Calculated properties

the Ta-Ir-Al compound Ta2IrAl3 [P63/mmc] was studied in PET-MAD-S 1.6 (machine-learned potential), where its Voigt–Reuss–Hill shear modulus equals 99.12 GPa, its E_Hill equals 248.0 GPa, its C11 equals 299.6 GPa, its C12 equals 111.1 GPa, its C13 equals 86.19 GPa and its C33 equals 328.9 GPa. zinc hafnium niobium carbide (ZnHfNbC) [P2/m] was studied in MACE-MPA-0 (machine-learned potential), where its softest optical mode frequency at q = 0 (negative if unstable) equals 84.00 cm^-1. Within TASK, wurtz-stannite GaCd2AgS4 is found to have an electron effective mass of 0.22 m_e. Within DFT-PBEsol, the Ti-Pd-Bi compound TiPd6Bi [P4/mmm] is found to have an average volume per atom of 15.6 Å^3/atom. Within DFT (LDA), K2NiF4-type FeSr2O4 (two-up, two-down spin sequence) is found to have a theoretical band gap of 0.00 eV. UPSe [P4/nmm] was studied in DFT-r2SCAN, where its heat of formation equals -1.31 eV per atom. Within DFT-HSE06, Al2Se3S2 [Cm] (+2% [010] uniaxial strain) is found to have an average volume per atom of 24.5 Å^3/atom. CoPdS2 [P-6m2] was studied in r2SCAN+rVV10, where its density of states within about 0.2 eV of the Fermi energy equals 0.627 states/eV per atom and its mean carrier speed at the Fermi energy equals 3.568 10⁵ m/s. Ni3Co3Ge2Si2 [Cm] was studied in DFT-r2SCAN, where its heat of formation equals -0.18 eV per atom. Within OFR2, the In-Sn-Bi compound InSnBi [Pnma] (remark: doubtful: it includes the strain energy of another functional's geometry) is found to have a heat of formation of 0.10 eV per atom. Within DFT (LDA), yttrium scandium gallium nitride (YScGaN3) [Imm2] (remark: doubtful: it includes the strain energy of another functional's geometry) is found to have a heat of formation of -1.45 eV per atom. Within DFT-HSE06, Ir4P4Se3S [R3] is found to have a crystallographic density Dx of 10.08 g cm⁻³, a mean nearest-neighbour distance of 2.291 Å, a cell length a of 8.129 Å, a lattice constant c of 10.03 Å and an Ir-site bond length averaged over the 6 nearest neighbours of 2.414 Å. Within DFT-PBEsol, C10H8As3O6Nb [C2] (remark: doubtful: it includes the strain energy of another functional's geometry) is found to have a heat of formation of -0.17 eV per atom. Within DFT-PBEsol, BaNi3O4 [Cmmm] (remark: not the ground state) is found to have a density of states within about 0.2 eV of the Fermi energy of 0.669 states/eV per atom, a spin polarisation of the electronic states near the Fermi level of -53.69 % and a largest atomic spin magnetic moment of 0.699 μ_B. L21 SnCuNi2 ((111) biaxial strain, ε∥ = -3%, ε⊥ = 0) was studied in SG4, where its density of states within about 0.2 eV of the Fermi energy equals 0.499 states/eV per atom, its mean carrier speed at the Fermi energy equals 6.534 10⁵ m/s, its strain energy Es equals 32.97 meV per atom and its mean in-plane stress (negative in compression) equals -14.66 GPa. MgNa4Si2Se6 [C2] (-2% [100] uniaxial strain) was studied in DFT-PBEsol, where its theoretical minimum vertical band gap equals 2.724 eV. Experimentally, unstrained MgNa4Si2Se6 (C2) has a band gap of 2.85 eV (UV-vis-NIR diffuse reflectance). Within DFT-PBEsol, the Cr-Rh-Pb compound CrRh2Pb [I4/mmm] (+1% (001) biaxial strain) is found to have an average volume per atom of 15.5 Å^3/atom. Within DSH, C16H20S2 [P-1] (at a pressure of 1 GPa) is found to have a theoretical minimum vertical band gap of 4.470 eV. palladium silver boride (Pd6Ag2B) [Fm-3m] was studied in SCAN (remark: doubtful: it includes the strain energy of another functional's geometry), where its heat of formation equals -0.20 eV per atom. Within DFT-r2SCAN, SnHg2S2Te [P3m1] is found to have a crystallographic density Dx of 8.107 g cm⁻³, a mean nearest-neighbour distance of 2.845 Å, a cell length a of 4.112 Å, a lattice constant c of 9.954 Å and a Hg-site bond length averaged over the 6 nearest neighbours of 2.885 Å. Within DFT-PBEsol, iridium thallium bismuth oxide (IrTl2BiO8) [Cmmm] (remark: doubtful) is found to have an average volume per atom of 13.7 Å^3/atom. the Ta-Hf compound Ta2Hf5 [C2/m] was studied in DFT-PBEsol, where its density of states within about 0.2 eV of the Fermi energy equals 1.240 states/eV per atom. Within DFT-PBEsol, BaCa3O4 [Cmmm] (at 1.5 GPa) is found to have an average volume per atom of 15.2 Å^3/atom. Within DFT-PBEsol, fluorite-type Sn2Pt [Fm-3m] (-1.5% (111) biaxial strain) is found to have an average volume per atom of 22.2 Å^3/atom. Experiment gives unstrained Sn2Pt (Fm-3m) a volume of 22.25 Å³/atom (diffraction). Within DFT-PBEsol, manganese rhenium oxide (MnRe2O8) [P-3m1] (remark: not the ground state) is found to have a theoretical band gap of 1.52 eV. Within DFT-r2SCAN, barium platinum iridium antimonide (Ba2PtIrSb2) [P-6m2] is found to have a C33 of 81.43 GPa, a C44 of 22.76 GPa, a Hill-averaged Poisson ratio of 0.335, a longitudinal wave velocity of the polycrystalline aggregate of 3.459 km/s, a speed of sound (shear waves, polycrystal) of 1.724 km/s and a Debye temperature from elastic constants of 186.2 K. AgH4WNS4 [I-4] was studied in TASK, where its 50th-percentile optical transition energy equals 5.841 eV. In5Sb3S [P63/mcm] was studied in PET-OMAD-S (machine-learned potential), where its softest optical mode frequency at q = 0 (negative if unstable) equals -41.69 cm^-1. gallium hydride (Ga5H9) [I4mm] (at a pressure of 2 GPa) was studied in G0W0+BSE, where its optical reflectivity at a wavelength of 589 nm equals 17.17 % and its real refractive index (589 nm) equals 2.415. Within EAM (force field), the Co-Pt-Ni compound Co2PtNi [Pmma] is found to have an average volume per atom of 11.8 Å^3/atom. Within AM05, Nb4PbGaC2 [P-6m2] is found to have a density of states within about 0.2 eV of the Fermi energy of 0.462 states/eV per atom. copper hydride (CuH) [P63mc] (-2.4% (0001) biaxial strain) was studied in DFT-PBEsol, where its average volume per atom equals 7.6 Å^3/atom. Measurements on unstrained CuH (P63mc) find a volume of 8.36 Å³/atom (diffraction).